First-principles data

| formula | space group | method | result | experiment |
|---|---|---|---|---|
| Cs₃La₂ScSe₆ | No. 12 | r2SCAN+rVV10 shifted to the HSE06 gap | refractive index n (λ → ∞) 2.29; clamped-ion dielectric permittivity ε(∞) 5.26; refractive index at 589 nm 2.46; Δn (long-wavelength limit) 0.092; Δn(589 nm) 0.134; Abbe number 9.1 | - |
| YGaIrO6 | P-31c | r2SCAN | m_e* (∥ ab) 1.6 m_e; m_e* along c 5.1 m_e | - |
| Ba₃Er₄O₉ | No. 155 | r2SCAN | average atomic basin volume of barium from Bader analysis 25.2 Å3; average atomic basin volume of erbium from Bader analysis 12.9 Å3; average atomic basin volume of oxygen from Bader analysis 15.3 Å3 | - |
| Sc3GaN | Cmcm | r2SCAN | logarithmic volume derivative of the magnetic moment -0.27; modulus of hydrostatic compression 107 GPa | - |
| CaIn₆Sn | No. 123 | r2SCAN | calcium 3d density of states at the Fermi energy per eV per calcium atom 0.44; indium 5s density of states at the Fermi energy per eV per indium atom 0.10; indium 5p density of states at the Fermi energy per eV per indium atom 0.34; tin 5s density of states at the Fermi energy per eV per tin atom 0.074; tin 5p density of states at the Fermi energy per eV per tin atom 0.32 | - |
| Er(SeO₃)F | No. 14 | r2SCAN | per-atom electron population of the occupied Er(5d) states 1.1; normalized first moment of the occupied Er 5d projected density of states about the VBM -3.65 eV; per-atom electron population of the occupied Se(4p) states 2.1; normalized first moment of the occupied Se 4p projected density of states about the VBM -4.71 eV; per-atom electron population of the occupied O(2p) states 4.9; normalized first moment of the occupied O 2p projected density of states about the VBM -2.61 eV | - |
| Cu₂Ag₅ | No. 139 | r2SCAN | (ρλ)_max (worst transport axis) 9.67 ×10⁻¹⁶ Ω m² | - |
| Ba2Pd3Ga4Sn | P-4m2 | r2SCAN | barium 5d density of states at the Fermi energy per eV per barium atom 0.60; palladium 4d density of states at the Fermi energy per eV per palladium atom 0.24; gallium 4s density of states at the Fermi energy per eV per gallium atom 0.054; gallium 4p density of states at the Fermi energy per eV per gallium atom 0.68; tin 5s density of states at the Fermi energy per eV per tin atom 0.057; tin 5p density of states at the Fermi energy per eV per tin atom 0.21 | - |
| MoMn5 | F-43m | r2SCAN | average atomic basin volume of molybdenum from Bader analysis 16.8 Å3; average atomic basin volume of manganese from Bader analysis 12.2 Å3 | - |
| 6H-perovskite Ba₃LaRu₂O₉ | - | r2SCAN | maximum integrated spin magnetization within an atomic sphere 1.35 μ_B; total energy of the lowest non-AM ordering minus that of the lowest AM ordering -109 meV per magnetic atom | ordered moment = 1.4 μB (6-layer polytype, for Ru, 1.6 K, neutron powder diffraction) |
| Sr₆AlMo₃O₁₄ | No. 5 | r2SCAN+U | rate of change of the band gap with pressure -9.7 meV/GPa; calculated band gap volume deformation potential 1.43 eV; logarithmic volume derivative of the magnetic moment 0.34; modulus of hydrostatic compression 147 GPa | - |
| V₃W₂Mo₃ | No. 71 | r2SCAN | tungsten electric field gradient (V_zz) 4.58 ×10²¹ V/m²; quadrupole asymmetry parameter for tungsten 0.44 | - |